formula & symmetry & case & method & remark & formation energy per atom [eV per atom] & experiment \\
\hline
Co1 Mo2 Rh1 & I4/mmm, no. 139 & - & PET-OMat-S (machine-learned potential) & - & -0.06 & - \\
Br1 Cl2 Rb1 & R-3m, no. 166 & - & hybrid DFT (HSE06) & - & -1.08 & Br1 Cl2 Rb1 (phase not stated): formation enthalpy = -116.2 kcal/mol (298 K) \\
As1 P1 Si1 Zn1 & P-4, no. 81 & 2 + 2 superlattice & DFT (r2SCAN) & - & -0.33 & - \\
Co1 Ni1 W2 & I4/mmm, no. 139 & - & DFT (r2SCAN) & doubtful & 0.11 & - \\
Mo1 Se4 Zr1 & Cm, no. 8 & - & r2SCAN+D3(BJ) & - & -0.97 & - \\
ordered VCuAl0.5In0.5 & P4/nmm, no. 129 & 2 + 2 superlattice & DFT (r2SCAN) & - & -0.09 & - \\
Co1 Mn1 Ni2 & P4/mmm, no. 123 & - & RPA@PBEsol & doubtful: it includes the strain energy of another functional's geometry & 0.01 & - \\
Bi2 Eu4 O1 & I4/mmm, no. 139 & - & DFT (PBEsol) & - & -1.56 & - \\
AgBi & Pmma & - & DFT (r2SCAN) & - & 0.11 & - \\
B1 Fe1 Mn1 & P4/mbm, no. 127 & 1 + 1 superlattice & DFT (r2SCAN) & doubtful: it includes the strain energy of another functional's geometry & -0.14 & - \\
ordered Y2Al0.5Ga0.5Sn2 & Pmmn, no. 59 & 2 + 2 superlattice & hybrid DFT (HSE06) & doubtful: it includes the strain energy of another functional's geometry & -0.69 & - \\
Ag8 Bi2 In1 Sb1 & P-4m2, no. 115 & 1 + 1 superlattice & r2SCAN+D3(BJ)-ATM & - & 0.10 & - \\
Al1 As1 P1 Tl1 & Pmm2, no. 25 & - & DFT (PBEsol) & - & -0.11 & - \\
F4 Mn1 O2 Ta1 & P4/mmm, no. 123 & 1 + 1 superlattice & r2SCAN+rVV10 & doubtful: it includes the strain energy of another functional's geometry & -2.85 & - \\
Cu1 Li1 S3 Si1 & P1, no. 1 & 1 + 1 superlattice & DFT (r2SCAN) & doubtful: it includes the strain energy of another functional's geometry & -0.87 & - \\
Cr1 Ni4 & I4/m, no. 87 & - & SevenNet-l3i5 (machine-learned potential) & - & -0.08 & - \\
Ba2Sr2SeSTe2 & Pm & 2 + 2 superlattice & DFT (PBEsol) & - & -1.89 & - \\
HfNbPt2Si2 & Pmn21 & - & GAM & doubtful: it includes the strain energy of another functional's geometry & -1.11 & - \\
Cu6 In1 Sn1 & P4/mmm, no. 123 & 1 + 1 superlattice & hybrid DFT (HSE06) & - & -0.04 & - \\
TiNbMoCu & Pmmm & 2 + 2 superlattice & DFT (PBEsol) & - & -0.07 & - \\
beta-PdCu & - & - & RPA@r2SCAN & - & -0.16 & formation enthalpy = -25.3 kJ/mol \\
B1 Zr2 & R-3m, no. 166 & - & DFT (PBEsol) & - & -0.52 & - \\
NaLiCa2Cl6 & R3 & 1 + 1 superlattice & MACE-MPA-0 (machine-learned potential) & - & -2.27 & - \\
Cu1 Mn1 Na1 Te2 & P3m1, no. 156 & - & SevenNet-0 (machine-learned potential) & - & -0.39 & - \\
Co2 Ga1 Nb2 & P4/mbm, no. 127 & - & DFT (PBEsol) & - & -0.27 & - \\
Hf3Zr3PtPd & R3 & 1 + 1 superlattice & hybrid DFT (HSE06) & - & -0.44 & - \\
orthorhombic ditungsten carbide & - & - & hybrid DFT (HSE06) & doubtful: it includes the strain energy of another functional's geometry & -0.02 & W2C (hexagonal): formation enthalpy = -26.4 kJ/mol (298 K) \\
Ge3 Y1 & Cmcm, no. 63 & - & hybrid DFT (HSE06) & - & -0.48 & - \\
Cd2 Ir1 Sn2 & P4/nbm, no. 125 & 2 + 2 superlattice & PET-OMat-S (machine-learned potential) & - & -0.02 & - \\
PbZrO3 & Amm2 & - & DFT-LDA & doubtful: it includes the strain energy of another functional's geometry & -2.79 & - \\
H1 K1 O3 S1 & P-1, no. 2 & - & MACE-MPA-0+D3(BJ) (machine-learned potential) & - & -1.66 & - \\
Be1 Cu2 S4 Si1 & Amm2, no. 38 & - & SCAN & doubtful: it includes the strain energy of another functional's geometry & -0.67 & - \\